Computed values

BaCdO2 in R-3m; r2SCANh; average volume per atom: 16.4 A^3/atom [experimental value: BaCdO2 (Pnma): volume 16.86 Å³/atom (diffraction)]
NaRuO₂ in Fd3̄m, #227; r²SCAN; average volume per atom: 10.6 A^3/atom [experimental value: NaRuO2 (R-3m): volume 10.84 Å³/atom (diffraction)]